DFT results

At the r²SCAN level, NaLaSi2O6 [C2/c] shows a D_calc of 4.09 g/cc and a cohesive energy E_c of 6.23 eV/atom.

According to r2SCANh, AgKC2O5 [P21] has a magnetization M of 0.0 μB/atom.

At the r²SCAN level, NiMnTeO6 [P42nm] shows a formation energy of -1.4 eV/atom.

At the r²SCAN level, MoLiS2 [P-1] shows a volume per atom of 15 A^3/atom. Experimentally, it has a volume of 15.02 Å³/atom (diffraction).

According to r²SCAN, AlTlTe2 [I4/mcm] has a D_calc of 6.31 g/cc, an energy above the convex hull of competing phases of -84 meV per atom and a cohesive energy E_c of 3.12 eV/atom.

According to GGA-PBE, tetragonal antiperovskite Mn3GeN [I4/mcm] has a volume per atom of 11 A^3/atom.

At the r²SCAN level, MnNiS2 [Pmc21] shows a D_calc of 3.90 g/cc, an energy above the convex hull of competing phases of 72 meV per atom and a cohesive energy E_c of 4.18 eV/atom.

At the HSE level, Cs2AgBSe4 [P-1] shows a calculated direct gap E_g^dir of 2.63 eV.

At the r²SCAN level, CrNd2O4 [I4/mmm] (remark: 4f moments left out) shows a magnetization M of 0.0 μB/atom.

At the GGA-PBE level, YCa4As3 [I4/mcm] shows a magnetization M of 0.0 μB/atom.

According to r²SCAN, BaZn2P2O8 [P321] (no spin) has a volume per atom of 15 A^3/atom. In experiments on BaZn2P2O8 (P21/c), the volume is 14.78 Å³/atom (diffraction).

According to r²SCAN, InVO4 [Cmcm] has a D_calc of 4.69 g/cc, an energy above the convex hull of competing phases of -44 meV per atom and a cohesive energy E_c of 5.35 eV/atom. As measured, InVO4 (phase not stated) has a density of 4.61 g/cm³ (crystalline phase).